DFT results

We ran PET-OMAD-S (machine-learned potential) on Al$_2$B$_2$GaN$_5$ (Imm2, No. 44) and found that its volume per atom is 8.6 Å³/atom. When NiPdSn$_4$ (P4/mmm, No. 123) (under 2 GPa) is calculated with HSE06, the volume per atom is 20.9 Å³/atom. We ran r2SCAN on AlSiY (P-62m, No. 189) and found that its volume per atom is 19.5 Å³/atom. As measured, AlSiY (Cmcm) has a volume of 19.57 Å³/atom (diffraction). When ordered Si$_{0.5}$Ge$_{0.375}$Sn$_{0.125}$ (P3m1, No. 156) is calculated with MACE-MPA-0 (machine-learned potential), the volume per atom is 23.3 Å³/atom. When Cd$_2$PbS$_2$Se (P1, No. 1) is calculated with r2SCAN, the volume per atom is 24.0 Å³/atom. When NSiTi$_2$ (P6$_3$/mmc, No. 194) is calculated with PBEsol, the volume per atom is 12.0 Å³/atom. When Al$_3$Ni$_2$ (Immm, No. 71) (ε$_{biax}$ = -1% in the (100) plane) is calculated with PET-MAD-S 1.6 (machine-learned potential), the volume per atom is 12.9 Å³/atom. We ran MACE-MPA-0 (machine-learned potential) on Al$_5$PtZn (P4/mmm, No. 123) and found that its volume per atom is 17.0 Å³/atom. We ran r²SCAN+rVV10 on TaAlCu4 (F-43m) and found that its volume per atom is 12.9 Å³/atom. We ran r2SCAN on ScTiNi4 (F-43m) and found that its volume per atom is 12.8 Å³/atom. When Cu$_2$O$_2$Se$_2$Sr$_2$Zn (I4/mmm, No. 139) is calculated with PBEsol, the volume per atom is 16.3 Å³/atom. We ran HSE12 on MnNi$_5$P (P4/mmm, No. 123) (remark: doubtful) and found that its volume per atom is 11.7 Å³/atom. When Br$_4$I$_2$K$_2$Te (C2/m, No. 12) is calculated with PET-OMAD-S+D3(BJ) (machine-learned potential), the volume per atom is 33.1 Å³/atom. We ran HSEsol on Pd$_3$W (P6$_3$/mmc, No. 194) and found that its volume per atom is 14.4 Å³/atom. When RuAgCu2 (Pmm2) is calculated with r²SCAN+SOC, the volume per atom is 13.6 Å³/atom. We ran PET-OMat-S (machine-learned potential) on ScCoAgZn (Imm2) and found that its volume per atom is 15.8 Å³/atom. We ran r2SCAN on Br$_6$KNaTe (P312, No. 149) and found that its volume per atom is 36.6 Å³/atom. When CoPt2Pd (P4/mmm) is calculated with r2SCAN, the volume per atom is 14.2 Å³/atom. We ran r2SCAN on Li$_2$Te (P4/nmm, No. 129) and found that its volume per atom is 21.5 Å³/atom. In the lab, Li2Te (Fm-3m) shows a volume of 22.93 Å³/atom (diffraction). We ran r2SCAN on C$_3$Si$_4$Sn$_3$ (Cm, No. 8) and found that its volume per atom is 16.4 Å³/atom. When GeS$_2$ (I-42d, No. 122) (ε$_{biax}$ = +1.5% in the (001) plane) is calculated with LDA (remark: doubtful: it relaxed to a cell whose proportions differ from the given one's by over 8%), the volume per atom is 22.0 Å³/atom. In the lab, unstrained GeS2 (I-42d) shows a volume of 22.88 Å³/atom (diffraction). When STi (P6$_3$/mmc, No. 194) is calculated with r²SCAN+rVV10, the volume per atom is 14.7 Å³/atom. When it is measured, the volume is 15.18 Å³/atom (diffraction). When double perovskite Ba$_2$O$_6$SbY is calculated with optB88-vdW, the volume per atom is 15.2 Å³/atom. When CdTe$_3$Zn$_2$ (P3m1, No. 156) is calculated with HSE06, the volume per atom is 31.1 Å³/atom.